Computed values

Formula; Space group; Case; Functional; Remark; Result; expt.
Y₃RuAl₃Sn₂; P6̄2m; on the lattice of Sc3RuAl3Sn2; rev-vdW-DF2; -; density of states N(E) averaged over approximately E_F ± 0.2 eV 0.400 states/eV per atom; -
ordered Ba₀.₅Sr₀.₅F₂; P4/mmm; -; r2SCAN; -; electron band mass 0.58 m_e; -
4H-SiC; P6₃mc; +3% shear strain between [0001] and [1-100]; Tersoff (force field); -; lowest optical-branch frequency at the BZ center (negative for an imaginary mode) 214.7 cm-1; -
1T-NbTe₂; -; -1.5% uniaxial strain along [1-100], other dimensions held; HSE06+D3(BJ); without LO-TO splitting; highest phonon wavenumber at q = 0 (without LO–TO splitting) 286 cm-1; unstrained NbTe2 (monoclinic distorted 1T, C2/m): highest zone-centre phonon = 254.1 cm⁻¹ (Raman spectroscopy)
SrSc₂ZrO₆; P3̄m1; -; r2SCAN; without LO-TO splitting; highest phonon wavenumber at q = 0 (without LO–TO splitting) 809 cm-1; -
ordered Hf₀.₅Ti₀.₅Pd₃Zn₂; I4/mmm; -; vdW-DF-C09; doubtful: it includes the strain energy of another functional's geometry; formation energy from the elements -0.6 eV per atom; -
Lu2AlGaN4; C2/m; -; PET-MAD-S 1.6 (machine-learned potential); -; lowest optical-branch frequency at the BZ center (negative for an imaginary mode) 109.9 cm-1; -
Ti₄AuIn₃; P4/mmm; -; r2SCAN; -; V/N 18 Å3/atom; -
Na₂Rh; Fm3̄m; -; LDA; -; V/N 23 Å3/atom; -
CoNi7; Fm-3m; -; PBEsol+SOC; -; magnetic moment per atom 0.7 μ_B/atom; -
ordered Si₁.₅Ge₀.₅C; I4̄m2; +1.5% biaxial strain in the (100) plane; GFN1-xTB (tight binding); -; density of states N(E) averaged over approximately E_F ± 0.2 eV 0.097 states/eV per atom; -
Ni₃InAl₂; P4/mmm; -; r2SCAN; -; "lattice parameter a 2.926 Å; unit-cell parameter c 9.014 Å; density 7.421 g/cm³; ⟨d_NN⟩ 2.507 Å"; -
Ga₄C₃; R3̄m; +1.6% biaxial strain in the (0001) plane; evGW0@PBEsol; -; theoretical E_gap 1.1 eV; -
ZrTiNSe; P6̄m2; -; MACE-MPA-0 (machine-learned potential); -; V/N 15 Å3/atom; -
CdBi₂Te₂Se₂; C2; on the lattice of CdIn2Te2Se2; HSE06; without LO-TO splitting; highest phonon wavenumber at q = 0 (without LO–TO splitting) 166 cm-1; -
wurtzite ZnTe; P63mc; -0.75% biaxial strain in the (10-10) plane; PBEsol; -; V/N 28 Å3/atom; unstrained ZnTe (P63mc): volume = 27.59 Å³/atom (diffraction)
ZnGdPtGe₂; I4̄m2; on the lattice of MgGdPtGe2; AM05+U; -; "density of states N(E) averaged over approximately E_F ± 0.2 eV 0.204 states/eV per atom; spin polarization ratio near the Fermi energy -5.35 %; largest on-site spin moment 6.923 μ_B"; -
TiCrRu₅Ir; Amm2; at 4 GPa; PET-OMat-S (machine-learned potential); without LO-TO splitting; highest phonon wavenumber at q = 0 (without LO–TO splitting) 235 cm-1; -
Hf₂Ti₂CN₃; P4mm; -; PET-OMat-S (machine-learned potential); without LO-TO splitting; highest phonon wavenumber at q = 0 (without LO–TO splitting) 666 cm-1; -
Cu2ZnSiS4; Pc; -1% uniaxial strain along [100]; r2SCAN; -; "elastic strain energy 0.853 meV atom⁻¹; uniaxial tensile stress (negative in compression) -1.529 GPa"; -
MgLaZn2In; I-4m2; -; WC; -; formation energy from the elements -0.4 eV per atom; -
Rb₂H₄SeSI₂; Pmm2; -; r2SCAN+D3(BJ)-ATM; -; "directional harmonic mean hole mass ⟨1/m_h*⟩⁻¹ 0.997 m_e; largest normal-mode wavenumber at the simulation cell's Brillouin-zone center 2517 cm-1; alloy formation enthalpy from the Pmma parent compounds RbH₂SeI and RbH₂SI 0.229 meV atom⁻¹"; -
ordered Cd₀.₄Zn₀.₆S₀.₄Te₀.₆; R3m; +2.4% biaxial strain in the (0001) plane; PET-OMat-S+D3(BJ) (machine-learned potential); -; lowest optical-branch frequency at the BZ center (negative for an imaginary mode) 24.20 cm-1; -
SnF3; C2/m; -; r2SCAN+D3(BJ); -; theoretical minimum direct energy gap 2.459 eV; -